Simulation summary

Experiment gives BN (hexagonal (layered), P63/mmc) a smallest direct gap of 6.42 eV (film, 300 K, photocurrent excitation spectroscopy). According to GFN1-xTB (tight binding), BN (P-6m2) (+1% uniaxial strain along [0001]) has a computed minimum direct band gap of 3.980 eV.
According to DFT-HSE06, ZnRu2Zr (P4/mmm) (remark: without LO-TO splitting) has an ω_max(Γ) of 235 1/cm.
At the HSE12s level, ordered Sc2Hf0.5Zr0.5In (I4/mmm) shows a cell volume per atom of 23.2 Å^3/atom.
At the DFT-PBEsol level, Fe2CrCSn (P4/mmm) (-3% uniaxial strain along [001]) shows a net magnetic moment μ of 0.65 Bohr magnetons per atom.
At the SevenNet-0+D3(BJ) (machine-learned potential) level, TaRbO3 (Cmmm) (remark: without LO-TO splitting) shows an ω_max(Γ) of 753 1/cm.
At the DFT-HSE06 level, Mg3BN3 (P4/mmm) (+3% biaxial strain in the (001) plane, other dimensions held) shows a computed minimum direct band gap of 1.311 eV.
According to DFT-r2SCAN, β-AlLi (Fd-3m) has an electron-phonon coupling parameter of 0.230 and an electronic mean free path ℓ at 300 K of 13.73 nm.
At the optB88-vdW level, wurtzite CdTe (P63mc) (+1% uniaxial strain along [0001]) shows a lowest zone-center optical phonon frequency (negative if imaginary) of 29.14 1/cm.